At the PBEsol level, tetragonal Mg5ZnO6 in P4/mmm ((001) plane strained biaxially by +2%) shows a strain energy Es of 6.603 meV per atom and an average of the two in-plane principal stresses (tension taken as positive) of 5.615 GPa.

At the LDA level, cubic Fr2KLuI6 in Fm-3m (remark: without LO-TO splitting) shows a highest optical phonon frequency at Γ of 170 cm⁻¹.

At the PBEsol level, tetragonal GdIr2Ga2 in I4/mmm (uniaxially strained by +1% along [001]) (remark: without LO-TO splitting) shows a highest optical phonon frequency at Γ of 264 cm⁻¹.

According to r2SCAN, orthorhombic ordered SnS0.25Se0.5Te0.25 in Cmmm (remark: without LO-TO splitting) has a highest optical phonon frequency at Γ of 156 cm⁻¹.

According to LDA, Sc4SnC2Sb in P-6m2 has an average DOS within approximately ±0.2 eV of the Fermi level of 0.362 states/eV per atom.

According to PET-MAD-S 1.6 (machine-learned potential), monoclinic WP4 in C2/c (remark: without LO-TO splitting) has a highest optical phonon frequency at Γ of 509 cm⁻¹.

According to LDA, cubic magnesium peroxide has a static dielectric constant ε0 of 6.3.

At the optB88-vdW level, orthorhombic InCuHfSe3 in Cmcm (remark: doubtful) shows an average electron effective mass of 0.46 m_e.

According to HSE06+D3(BJ), rhombohedral molybdenum disulfide (external pressure of 1 GPa) has an atomic volume of 16.2 A^3/atom. When MoS2 (R3m) at ambient pressure is measured, the volume is 17.73 Å³/atom (diffraction).

At the LDA level, tetragonal Ca4Ag in I4/m shows a calculated Eg of 0.00 eV.

At the PBEsol level, orthorhombic calcium metaborate in Cccm shows a bulk modulus B0 of 113 GPa.

At the r2SCAN level, orthorhombic ordered EuPd2As0.5P1.5 in Amm2 shows a net magnetization of 1.34 μB/atom.